DFT results

diamond cubic silicon(111) (Fd-3m), slab thickness 18.8 Å, H-passivated | HSE06@PBE | ionization energy 5.04 eV
Pt₃S₃Te₂Se, 2D sheet | DFT-PBEsol (remark: doubtful) | ionization energy 4.88 eV
ScInN₂(110) (P4/mmm), 4.5 Å thick film | r2SCAN+rVV10 | ionization energy 3.88 eV
GeBiSbTe₄ (P2₁/m), 2D sheet, 1-layer | DFT (LDA) | ionization energy 5.26 eV
orthorhombic tridymite (silica) (C222₁), (110) surface plane, 13.2 Å thick film | PBE+D3(BJ) | ionization energy 6.52 eV; vs lab value: SiO2 (amorphous): ionisation energy = 9.4 eV
InCu₃O₂(0001) (R-3m), 9.8 Å thick film | WC | ionization energy 4.63 eV
cadmium bromide (CdBr₂), 2D sheet | DFT-PBE | ionization energy 7.30 eV
w-aluminum nitride(10-10), 10.8 Å thick film | DFT-PBEsol | ionization energy 5.73 eV; vs lab value: AlN (P63mc): ionisation energy = 9.5 eV (air-exposed epitaxial film, unchanged after sputter and anneal, synchrotron ARUPS)
Sn₂Sb₂SeTe₄(010) (Cm), 6.1 Å thick film | DFT-PBE | ionization energy 4.25 eV
AlGa₃N₄(010) (Cm), 4.8 Å thick film | HSE06@PBE | ionization energy 6.37 eV
hexagonal Na3Sb (P63/mmc), (0001) surface, 14.2 Å film | revTPSS | ionization energy 2.77 eV; vs lab value: Na3Sb (P63/mmc): ionisation energy = 3.1 eV (film, photoelectric threshold energy, photoemission threshold)
sphalerite zinc telluride(110), 17.5 Å thick film | DFT-PBEsol | ionization energy 5.21 eV; vs lab value: ionisation energy = 5.76 eV ((110) face)
zinc-blende BP (F-43m), (110) surface, 9.6 Å film | WC | ionization energy 5.41 eV
BiSb₅Te₉ (Cm), 2D sheet, 2 monolayers | r2SCAN+D3(BJ)-ATM | ionization energy 4.94 eV
galena (lead(II) sulfide) (Fm-3m), (110) surface plane, 4.3 Å thick film | DFT-r2SCAN | ionization energy 5.02 eV; vs lab value: PbS (Fm-3m): ionisation energy = 5 eV (photoemission threshold)
WMoS₂Se₂ (Cm), 2D sheet, 2 monolayers | r2SCAN+D3(BJ) (remark: doubtful) | ionization energy 5.39 eV